Formula; Symmetry; System; Theory; Remark; Result; measured
TiMgO₃; No. 167; -; HSE; -; cell volume per atom 10 Å^3/atom; TiMgO3 (R-3): volume = 10.25 Å³/atom (diffraction)
NiPdScCd; No. 129; -; r²SCAN; -; cell volume per atom 16 Å^3/atom; -
C₄H₆Se₄; No. 14; -; r²SCAN+D3(BJ); doubtful: the cell's symmetry or starting geometry may have kept it from a lower structure; bulk modulus B 17 GPa; -
RhCdTe; No. 216; -; PBEsol+DMFT; -; "largest persistent d-electron local moment in the paramagnet 0.071 μB; max. d-shell μ_inst 1.063 μB; quasiparticle mass renormalisation 1.105"; -
CO₂; No. 62; -; LDA; -; mh* (harmonic average over directions) 3.622 m_e; -
ZrHf₃S₅Te₃; No. 156; +0.8% biaxial strain parallel to (0001); r²SCAN+D3(BJ); -; "cell length a 3.773 Å; unit-cell edge length c 24.92 Å; crystallographic density Dx 6.325 g/cm³; nearest-neighbor distance averaged over all atoms 2.632 Å; minimum distance from S to its nearest neighbors 2.530 Å; longest center-to-vertex distance in the S coordination polyhedron 2.571 Å"; -
Bi₅InSr₂; No. 65; -; GGA-PBEsol; -; cell volume per atom 30 Å^3/atom; -
AuCaAs; No. 109; -; PET-OMAD-S (machine-learned potential); without LO-TO splitting; maximum zone-center phonon frequency (no LO-TO splitting) 222 1/cm; -
Rh₁₂V₃Zr; No. 229; -; PET-MAD-S 1.6 (machine-learned potential); -; bulk modulus B 231 GPa; -
VZr₈; No. 139; -3% biaxial strain parallel to (001); r²SCAN; -; cell volume per atom 22 Å^3/atom; -
Ru₃Mn; No. 59; +2.4% biaxial strain parallel to (001); r²SCAN; -; "density of electronic states g(E) within roughly 0.2 eV on either side of the Fermi level 0.933 states/eV per atom; elastic strain energy 28.20 meV per atom; average in-plane stress (σxx + σyy)/2 (tensile > 0) 14.16 GPa"; -
Si₂HCl₅; No. 14; at 1.5 GPa; r²SCAN+D3(BJ); without LO-TO splitting; maximum zone-center phonon frequency (no LO-TO splitting) 2307 1/cm; -
CuYF₆; No. 148; -; r²SCAN; doubtful: two programs disagree under PBEsol; polycrystalline Poisson's ratio ν (Hill average) 0.130; -
LiO₂Br; No. 138; -1.2% biaxial strain parallel to (001); MACE-MPA-0+D3(BJ) (machine-learned potential); -; "elastic strain energy 0.698 meV per atom; average in-plane stress (σxx + σyy)/2 (tensile > 0) -0.697 GPa"; -
In₃AsS₃; No. 8; -; GGA-PBEsol; doubtful: the gap is so narrow that the bands may be inverted; electron band mass 0.10 m_e; -
Ni₂PdCo₃; No. 10; -; r²SCAN; -; mean distance between the palladium site and the 12 closest atoms 2.565 Å; -
SbAsSe₄; No. 2; -; HSE06+D3; -; computed band gap 1.6 eV; -
Ge5Si8C; R3m; -; r²SCAN+rVV10; -; density of electronic states g(E) within roughly 0.4 eV on either side of the Fermi level 0.052 states/eV per atom; -
Ga₂Ni₄TaSc; No. 187; -; MACE-MPA-0 (machine-learned potential); -; ΔEf -0.5 eV per atom; -
In5AsSb4; I-4; -; SevenNet-0+D3(BJ) (machine-learned potential); -; "stiffness matrix element C44 13.57 GPa; polycrystalline Poisson's ratio ν (Hill average) 0.377; hardness (Vickers, empirical estimate) 1.731 GPa; polycrystalline P-wave velocity 3.218 km s⁻¹; transverse sound velocity vt of the polycrystalline aggregate 1.429 km s⁻¹; θD from the mean sound velocity 148.8 K"; -
PtSeTe; No. 12; -; HSE; -; density of electronic states g(E) within roughly 0.2 eV on either side of the Fermi level 0.268 states/eV per atom; -
InB5P3As3; Cm; +3% shear strain between [100] and [010]; SevenNet-0 (machine-learned potential); -; "elastic strain energy 1.622 meV per atom; stress in shear 1.193 GPa"; -
Ga₅CoU; No. 123; -; MS-B86bl; -; density of electronic states g(E) within roughly 0.2 eV on either side of the Fermi level 0.622 states/eV per atom; -
GeSi₅C₅Sn; No. 25; -; HSE; doubtful: it includes the strain energy of another functional's geometry; ΔEf 0.2 eV per atom; -